First-principles data

Calculations on AgIn2NaTe4 (space group No. 121) with PET-OMat-S+D3(BJ) (machine-learned potential) yield a mean atomic volume of 35.3 Å³ per atom.

Calculations on Ga2VZn (space group No. 119) with PBEsol yield a mean atomic volume of 14.0 Å³ per atom.

With PET-OMAD-S (machine-learned potential), we obtain for ordered Ti0.5Zr1.5Pd (space group No. 99) a mean atomic volume of 18.5 Å³ per atom.

With MACE-MPA-0 (machine-learned potential), we obtain for AuFeSb4 (space group No. 14) a mean atomic volume of 22.9 Å³ per atom.

With BEEF-vdW, we obtain for Ag2GaLa3NiSn2 (space group No. 38) a mean atomic volume of 24.8 Å³ per atom.

With r²SCAN, we obtain for HfTi2N (space group Cmmm) a mean atomic volume of 14.8 Å³ per atom.

With r²SCAN, we obtain for KTlHgSnTe4 (space group I222) a mean atomic volume of 34.4 Å³ per atom.

Calculations on CuK2S4V (space group No. 70) with r²SCAN yield a mean atomic volume of 24.8 Å³ per atom.

With rVV10, we obtain for Pt2SSnTe5 (space group No. 8) a mean atomic volume of 27.4 Å³ per atom.

In the lab, TbTl3 (Pm-3m) shows a volume of 25.66 Å³/atom (diffraction). Calculations on L12 TbTl3 with PBEsol (remark: not the ground state) yield a mean atomic volume of 25.7 Å³ per atom.

With r²SCAN, we obtain for PdPt5Yb2 (space group No. 139) a mean atomic volume of 16.9 Å³ per atom.

With rev-vdW-DF2, we obtain for HfTe2 (space group No. 12) a mean atomic volume of 30.3 Å³ per atom.

With PET-OMAD-S+D3(BJ) (machine-learned potential), we obtain for AgCdLiSe4Si (space group No. 82) a mean atomic volume of 23.1 Å³ per atom.

Calculations on ordered Mg0.25Cd0.25Hg0.25Zn0.25S (space group No. 82) with HSEsol yield a mean atomic volume of 22.7 Å³ per atom.

With PBEsol, we obtain for C4HfNb2Ta (space group No. 160) a mean atomic volume of 11.3 Å³ per atom.

Calculations on U2Co3Si (space group P63/mmc) with CHGNet 0.3.0 (machine-learned potential) yield a mean atomic volume of 14.3 Å³ per atom.

With PBEsol, we obtain for Co4FeNiPd2 (space group No. 8) a mean atomic volume of 11.7 Å³ per atom.

Calculations on As2PdY2 (space group No. 186) with r2SCAN+D3(BJ) yield a mean atomic volume of 21.6 Å³ per atom.

With PBEsol, we obtain for BrCl5Rb2Ti (space group No. 107) a mean atomic volume of 28.2 Å³ per atom.

With WC, we obtain for Cd2PoS (space group No. 122) a mean atomic volume of 30.6 Å³ per atom.

Calculations on Ga6LaY2 (space group No. 166) with PBEsol yield a mean atomic volume of 21.2 Å³ per atom.

Calculations on ordered Zn0.25Cd0.75S0.25Se0.25Te0.5 (space group No. 6) with PBEsol yield a mean atomic volume of 28.6 Å³ per atom.

Calculations on ordered AlAs0.5Sb0.5 (space group No. 26) with optB88-vdW yield a mean atomic volume of 27.1 Å³ per atom.

With PET-OMat-S (machine-learned potential), we obtain for Mg2PtSiSr (space group No. 107) a mean atomic volume of 22.5 Å³ per atom.

Calculations on Al2Mo (space group No. 63) with PET-MAD-S 1.6 (machine-learned potential) yield a mean atomic volume of 15.0 Å³ per atom.

Calculations on AgCu9 (space group C2/m) with EAM (force field) yield a mean atomic volume of 12.4 Å³ per atom.

In experiments on OSiSr3 (Pnma), the volume is 25.54 Å³/atom (diffraction). With PBEsol, we obtain for OSiSr3 (space group No. 62) a mean atomic volume of 25.1 Å³ per atom.

Calculations on PbSn3Te3Se (space group Amm2) with PET-OMAD-S (machine-learned potential) yield a mean atomic volume of 30.4 Å³ per atom.

With MACE-MPA-0 (machine-learned potential), we obtain for Ti3CoNi2 (space group Immm) a mean atomic volume of 13.8 Å³ per atom.

With rVV10, we obtain for TiS2I2 (space group C2/m) a mean atomic volume of 29.1 Å³ per atom.

With r²SCAN, we obtain for HgAlGaSe2 (space group C2/m) a mean atomic volume of 27.9 Å³ per atom.

With PET-OMAD-S (machine-learned potential), we obtain for AlGa2Te4 (space group No. 121) a mean atomic volume of 31.1 Å³ per atom.